DFT results

We ran GGA-PBEsol on a neutral Pt vacancy (next to 2 Ag and 10 Pt) in Pt13Ag3 in P-6m2 (48-atom cell, Pt-rich) and found that its ΔE_f is 1.22 eV. When the (100) surface plane of FeRhPd in P4/nmm (5.4 Å film) is calculated with DFT-LDA (remark: doubtful: the cells may differ in a second way, such as a distortion that only some of them made, so their differences needn't come from the stated change), the workfunction is 4.73 eV. When the (010) surface plane of Pb4SnS3Se2 in Cm (8.4 Å film) is calculated with GGA-PBEsol, the calculated direct band gap is 1.109 eV. When BaPd2Ge in R-3m is calculated with PET-OMAD-S (machine-learned potential), the arithmetic mean of the Voigt and Reuss shear moduli is 21.22 GPa, the VRH Young's modulus is 57.29 GPa, the c11 is 121.0 GPa, the c12 is 63.76 GPa, the c13 is 36.44 GPa and the c33 is 80.84 GPa. We ran MN15 on Na replacing Li in LiThNSe in R-3m (1 in 8) and found that its calculated widest DOS gap near the Fermi level E_F is 4.104 eV and its calculated occupied-unoccupied gap is 4.104 eV. We ran PET-OMAD-S (machine-learned potential) on MgHfSn2 in R-3m and found that its lowest zone-centre optic mode frequency (negative when imaginary) is 66.17 cm^-1. In experiments on bulk PbHfO3 (perovskite, Pbam), the band gap is 3.4 eV (optical measurement). When the (11-20) surface of PbHfO3 in R-3 (11.3 Å film) is calculated with HSE, the calculated energy band gap is 4.44 eV. When a neutral Cu-on-Zn antisite defect (site 3 of 3) in MgLa2Cu3Zn4 in P-4m2 (30-atom cell, from the pure elements) is calculated with r²SCAN+SOC (remark: doubtful: it includes the strain energy of another functional's geometry), the ΔE_f is 0.26 eV. We ran SG4 on Y2PtAl in P4/mmm and found that its near-Fermi-level density of states (DOS, window half-width ≈ 0.2 eV) is 0.403 states/eV per atom and its mean Fermi speed is 4.945 10⁵ m/s. When Ga4AlAs5 in Cm is calculated with MACE-MPA-0 (machine-learned potential) (remark: without LO-TO splitting), the highest phonon wavenumber at q = 0 (without LO–TO splitting) is 332 cm^-1. When Mn2FePtNi8 in Cm is calculated with HSE12s (remark: doubtful: the run may have ended in a false, metastable or unconverged electronic or spin state), the near-Fermi-level density of states (DOS, window half-width ≈ 0.4 eV) is 0.178 states/eV per atom, the spin polarisation in the vicinity of the Fermi level is -1.59 % and the highest spin moment of any atom is 4.198 μ_B. We ran HISS on the (100) surface plane of Li2EuGeS4 in I-42m (13.0 Å film) and found that its electron affinity χ is 4.03 eV. When the neutral Br vacancy in Cs4H3Br in Pmmm (32-atom cell, from the pure elements) is calculated with GGA-PBEsol, the ΔE_f is 4.03 eV. We ran HSE on Ag replacing Pd in MnPdO4 in P2_1/c (1 in 6) and found that its calculated widest DOS gap near the Fermi level E_F is 0.838 eV, its calculated occupied-unoccupied gap is 0.838 eV, its total spin magnetic moment of the cell is 1 μ_B and its highest spin moment of any atom is 2.674 μ_B. When the (001) surface of Mg3PdAu in Cmcm (9.4 Å film) is calculated with HSE, the near-Fermi-level density of states (DOS, window half-width ≈ 0.2 eV) is 0.274 states/eV per atom. When the neutral Mo vacancy in WMoSi2 in P4mm (32-atom cell, from the pure elements) is calculated with PET-OMat-S (machine-learned potential), the ΔE_f is 3.82 eV.